When monoclinic Nb$_{2}$AgCuO$_{6}$ in P2$_{1}$, #4 is calculated with SevenNet-0 (machine-learned potential), the volume is 12.1 Å³/atom.
We ran r²SCAN on tetragonal GaAl$_{3}$Y$_{2}$La$_{2}$ in P-4m2, #115 and found that its volume is 25.3 Å³/atom.
When orthorhombic Ni$_{2}$Co$_{4}$TaTi in Pmm2, #25 is calculated with GGA-PBEsol, the volume is 11.4 Å³/atom.
We ran r²SCAN on tetragonal CdK$_{2}$GeS$_{4}$ in I-42m, #121 and found that its volume is 24.7 Å³/atom.
When CaSnZnCdO4 in Pm is calculated with SOGGA, the volume is 16.0 Å³/atom.
We ran PET-MAD-S 1.6 (machine-learned potential) on hexagonal Nb$_{4}$B$_{2}$SnS in P-6m2, #187 and found that its volume is 15.4 Å³/atom.
We ran GGA-PBEsol on Ba2Cd2Se3SO16 in P1 and found that its volume is 14.2 Å³/atom.
When triclinic Ti$_{2}$Hf$_{2}$Mg$_{4}$P$_{3}$N$_{5}$ in P1, #1 is calculated with GGA-PBEsol, the volume is 14.3 Å³/atom.
We ran SevenNet-0 (machine-learned potential) on trigonal NiCo$_{2}$Rh in P3m1, #156 and found that its volume is 11.9 Å³/atom.
When 15R-ZnS in R3m, #160 is calculated with r²SCAN, the volume is 19.6 Å³/atom. In the lab, it shows a volume of 19.85 Å³/atom (15-layer polytype, diffraction).
When Na4AgI5 in R-3m is calculated with PET-OMat-S (machine-learned potential), the volume is 33.6 Å³/atom.
We ran r²SCAN on orthorhombic YbNi in Pnma, #62 and found that its volume is 19.6 Å³/atom.
When Bi2LaAlO6 in R3 is calculated with GGA-PBEsol, the volume is 14.2 Å³/atom.
We ran GGA-PBEsol on AgCuGa2Se4 in Amm2 and found that its volume is 22.9 Å³/atom.
We ran PET-OMAD-S+D3(BJ) (machine-learned potential) on triclinic Mg$_{5}$SrTeSe$_{5}$ in P1, #1 and found that its volume is 21.7 Å³/atom.
When tetragonal MgBaGe in P4/nmm, #129 is calculated with HSE, the volume is 28.9 Å³/atom. Measurements on it find a volume of 28.42 Å³/atom (diffraction).
We ran r²SCAN on tetragonal CdPb$_{4}$S$_{5}$ in I4/m, #87 and found that its volume is 25.5 Å³/atom.
When cubic SnZnRhRu in F-43m, #216 is calculated with PET-OMAD-S (machine-learned potential), the volume is 14.7 Å³/atom.
When monoclinic TaAs$_{2}$ in C2/m, #12 is calculated with r²SCAN, the volume is 18.1 Å³/atom.
We ran MACE-MPA-0 (machine-learned potential) on orthorhombic Ga$_{6}$Co$_{5}$ in Immm, #71 and found that its volume is 12.7 Å³/atom.
When tetragonal In$_{8}$AuAg$_{3}$ in P422, #89 is calculated with r²SCAN, the volume is 22.4 Å³/atom.
We ran r2SCAN+D3(BJ) on Ni2SeS3 in P-3m1 and found that its volume is 16.0 Å³/atom.
We ran HSE on Sr2FeTaO6 in P21/c (remark: not the ground state) and found that its volume is 12.5 Å³/atom. When it is measured, the volume is 12.57 Å³/atom (diffraction).
When hexagonal InPtNd in P-62m, #189 is calculated with MACE-MPA-0 (machine-learned potential), the volume is 23.5 Å³/atom.